Computed values

We ran GGA-PBE on orthorhombic ZnSnPAs [#25] (+0.5% uniaxial strain parallel to [010]) and found that its lowest optical phonon at the zone centre (negative if imaginary) is 65.98 cm⁻¹.
When low cristobalite (SiO2) is calculated with r2SCAN meta-GGA, the lowest optical phonon at the zone centre (negative if imaginary) is 51.83 cm⁻¹ and the mean electronic relative permittivity is 2.202. In the lab, it shows an electronic permittivity of 2.2 (along c).
When rock-salt VC [Fm-3m] (+2% biaxial strain in the (001) plane, other dimensions held) is calculated with PET-OMat-S (machine-learned potential), the lowest optical phonon at the zone centre (negative if imaginary) is 502.5 cm⁻¹.
We ran GGA-PBEsol on rhombohedral Zr3Si3N8 [#166] and found that its lowest optical phonon at the zone centre (negative if imaginary) is 120.4 cm⁻¹, its mean electronic relative permittivity is 8.919 and its long-wavelength refractive index (mean over directions) is 2.986.